First-principles data

Compound, Space group, System, measured, Method, Remark, Result
Sn2Ti, Fddd, -, -, r2SCAN, -, atomic volume 22.4 Å3/atom
Zr5Ge2Bi2, Cmce, -, -, r2SCAN+rVV10, -, E_f -0.74 eV per atom
GdMn6Ge6, P6/mmm, (10-11) surface, -, r2SCAN, -, E_surf 1.34 J/m2
Pd3Ca2O8, C2/m, -, -, r2SCAN, -, E_f -1.44 eV per atom
Bi3In4As, P-43m, -, -, PBEsol, -, magnetization M 0.00 μ_B/atom
Fe6Ga5, C2/m, -, -, r2SCAN, -, bulk elastic modulus 136 GPa
GaAg3Sc4, P4/mmm, -, -, PBEsol, -, shear modulus 35 GPa; E 93 GPa
Cd3BeS4, I-42m, -, -, a thermal average over PBEsol's bands (fitted to HSE06's), -, conductivity effective mass of electrons 0.22 m₀
CdSnGeSbP, P1, (110) surface, -, r2SCAN, -, E_surf 0.46 J/m2
BaP3, C2/m, -, -, r2SCAN, -, atomic volume 24.7 Å3/atom
β-strontium orthosilicate, P21/c, -, "refractive index = 1.756 (at 589 nm, greatest principal value, immersion)", "HSE06, of the electrons alone, at long wavelengths", -, optical birefringence 0.025; index of refraction (n) 1.721
Ni5Al6, Immm, -, -, r2SCAN, -, D_calc 5.50 g/cm3; formation energy with respect to competing phases 24 meV per atom; atomisation energy per atom 4.71 eV per atom; DOS at the Fermi level 0.41 per eV per atom
HgAg2GeSeS3, Pmn21, -, -, HSE06, -, theoretical energy band gap 1.07 eV
VCaO2, I41/amd, -, -, r2SCAN, -, atomic volume 11.7 Å3/atom
Zr5HfN4, C2/m, -, -, "Ziman's formula (on r2SCAN's electron-phonon coupling, with PBEsol's spin-orbit correction)", -, "phonon-limited TCR at room temperature (r2SCAN, including any SOC correction) 0.408 % per K"
Ni6Co7, R-3m, -, -, "r2SCAN+DMFT at 600 K with a fixed double counting, paramagnetic, with an assumed rate for phonons", -, electrical resistivity at 600 K from dynamical mean-field theory 56 μΩ-cm
In2ScCl5, Pnma, -, -, r2SCAN+rVV10, -, closest approach in energy of the top valence band to the next lower band around the VBM 0.00 eV; minimum eigenvalue of the hole effective-mass tensor 1.24 m₀; maximum eigenvalue of the hole effective-mass tensor 5.23 m₀; abs(Ev↑ − Ev↓) 0.00 eV; energy separation between the highest and second-highest valence bands at the VBM k-point 0.16 eV
AlW3, Pm-3n, -, -, r2SCAN, -, atomic volume 15.3 Å3/atom
(10-10) Zn4MgSe5 surface, P3m1, -, -, r2SCAN, -, E_surf 0.40 J/m2
SnAg2Te2Se, Cmc21, -, -, HSE06+D3, -, theoretical energy band gap 0.66 eV
Ga4MnZnS8, P-4, -, -, r2SCAN+rVV10, -, magnetization M 0.00 μ_B/atom
Sc3Ho2Se6, C2/m, -, -, "phonons alone in r2SCAN, at 300 K", -, "electron λ_mfp (300 K, r2SCAN) 5.3 nm"
Co3Te8, R-3, -, -, r2SCAN, the magnetic order is undecided, magnetization M 0.09 μ_B/atom
lakargiite (calcium zirconate), -, -, -, "Meep, on r2SCAN with the gap of HSE06", -, metalens zone efficiency at 365 nm 61.4 %